Compound  Symmetry  System  experiment  Functional  Remark  Result
GeSi3  R3m  -1% biaxial strain in the (0001) plane  -  DFT (PBEsol)  -  strain component in the direction normal to (0001) 0.454 %
Tl2RbBiI6  Fm-3m  using the Cs2RbBiI6 cell parameters  -  DFT (PBE)  -  calculated minimum direct band gap 2.516 eV
Bi3AsSe6  -  2D sheet, uniaxial strain of +4.8% parallel to the shortest primitive vector  -  DFT (PBE)  -  calculated minimum direct band gap 0.937 eV
PdNb2S6  -  2D sheet  -  DFT (PBEsol)  -  average DOS within approximately ±0.2 eV of the Fermi level 0.174 states/eV per atom
B2NAs  P3m1  on the lattice of B2NP  -  DFT (PBEsol)  -  calculated energy gap 0.00 eV
Y2CdSe4  P3m1  under 1.5 GPa  -  B3LYP  -  calculated minimum direct band gap 1.658 eV
SnSiSe4  C2  biaxial ε_∥ = -4.5%, (010) plane  -  DFT (PBEsol)  -  lattice constant a 5.521 Å; b-axis lattice constant 12.14 Å; cell length c 10.35 Å; density 4.448 g/cm^3; mean distance to the closest neighbouring atom 2.351 Å; shortest Si–neighbor distance in the first coordination shell 2.264 Å
BaSrTi2O6  Fm-3m  +3% uniaxial strain along [111], other dimensions held  -  rigid-ion Morse (force field)  -  lowest zone-center optical phonon frequency (negative if imaginary) 114.8 cm⁻¹
silver phosphide (Ag3P)  Pmm2  -  -  DFT (PBEsol)  without LO-TO splitting  maximum zone-center phonon frequency (no LO-TO splitting) 182 cm⁻¹
WMoSe4  -  sheet  -  DFT (PBEsol)  -  VBM depth below vacuum 5.25 eV
cubic perovskite lanthanum aluminate  -  under uniaxial strain of +2% in the [110] direction, other dimensions fixed  unstrained LaAlO3 (amorphous): band gap = 5.6 eV  DFT (PBEsol)  -  calculated energy gap 3.25 eV
BiMn2ScO6  R3  -  -  CHGNet 0.3.0 (machine-learned potential)  -  G_VRH 36.56 GPa; Hill-averaged Young's modulus 99.09 GPa; elastic constant C11 190.5 GPa; elastic constant C12 117.8 GPa; elastic constant C13 80.04 GPa; elastic constant C33 129.0 GPa
InAgZr2O6  I-42m  -  -  r2SCAN meta-GGA  -  average electron effective mass 0.33 m0
RbCrSe2O8  P-3m1  -  -  PBE+U  -  lattice constant a 5.442 Å; cell length c 8.348 Å
Cd3FeC4O12  P-1  -  -  PBE+U  -  volume per atom 11.6 Å^3/atom
ScInSi2O7  C2  under 6 GPa  -  DFT (PBEsol)  -  hole effective mass m_h* harmonically averaged over directions 2.123 m0
ZrCl4  P2/c  -  volume = 27.82 Å³/atom (diffraction)  PBE+D3(BJ)  doubtful  volume per atom 27.6 Å^3/atom
L12 Ni3Au  -  -  Ni0.75Au0.25 (alloy, Fm-3m): saturation moment per atom = 0.32 μB (quenched solid solution, from saturation magnetisation extrapolated to 0 K)  DFT (PBEsol)  -  net spin moment 0.40 μ_B/atom
MoCuAl10  R-3  -  -  r2SCAN meta-GGA  -  volume per atom 15.2 Å^3/atom
KAgBrI  R3m  at 0.5 GPa  -  DFT (PBE)  -  volume per atom 32.9 Å^3/atom
TiSnS2Se2  -  2D sheet, using the HfSnS2Se2 cell parameters  -  r2SCAN meta-GGA  -  mean distance to the closest neighbouring atom 2.561 Å; thickness t measured between outermost atomic centres 3.103 Å; average of the 6 shortest interatomic distances from the Ti site 2.534 Å
BaSrNb2O6  Fm-3m  -  -  MACE-MPA-0 (machine-learned potential)  -  G_VRH 72.61 GPa; Hill-averaged Young's modulus 189.6 GPa; elastic constant C11 308.6 GPa; elastic constant C12 89.48 GPa; elastic constant C44 54.82 GPa; polycrystalline Poisson's ratio ν (Hill average) 0.306
CaH2  P42/mnm  -  -  DFT (PBE)  doubtful: it includes the strain energy of another functional's geometry  energy relative to the Pnma phase 119.3 meV per atom
TaSiCSn  Pmm2  under 7.5 GPa  -  r2SCAN meta-GGA  -  d_max from Ta to its first coordination shell 3.013 Å; ΔV/V -5.243 %
Zr3TiN4  P4/mmm  -  -  r2SCAN meta-GGA  -  lattice constant a 3.198 Å; cell length c 9.025 Å; density 6.793 g/cm^3; mean distance to the closest neighbouring atom 2.204 Å
V4P2O  P-6m2  -  -  DFT (PBEsol)  -  volume per atom 12.8 Å^3/atom
trigonal Se  P3221  +1% biaxial strain in the (11-20) plane  unstrained Se (hexagonal-rhombohedral, gray, P3121): density = 4.8 g/cm³; unstrained Se (trigonal chain structure, P3121): a = 4.368, c = 4.958 Å (x-ray diffraction)  PBE+D3(BJ)  -  lattice constant a 4.080 Å; cell length c 5.187 Å; density 5.313 g/cm^3; mean distance to the closest neighbouring atom 2.445 Å; shortest Se–neighbor distance in the first coordination shell 2.444 Å; d_max from Se to its first coordination shell 2.449 Å
In2SeS  P-6m2  -  -  PET-OMat-S+D3(BJ) (machine-learned potential)  without LO-TO splitting  maximum zone-center phonon frequency (no LO-TO splitting) 269 cm⁻¹
Cd4SSe3  Cm  -  -  DFT (PBEsol)  -  average electron effective mass 0.07 m0
LiPb2O6I  Fm-3m  biaxial ε_∥ = -1.5%, (111) plane  -  HSE06@PBE  -  calculated minimum direct band gap 4.037 eV
α-tin  Fd-3m  biaxial ε_∥ = -0.75%, (001) plane  unstrained Sn (Fd-3m): volume = 34.19 Å³/atom (diffraction)  r2SCAN meta-GGA  -  volume per atom 35.1 Å^3/atom
InAlP2  P3m1  -2% biaxial strain in the (11-20) plane  -  DFT (PBEsol)  -  static ε_r 11.7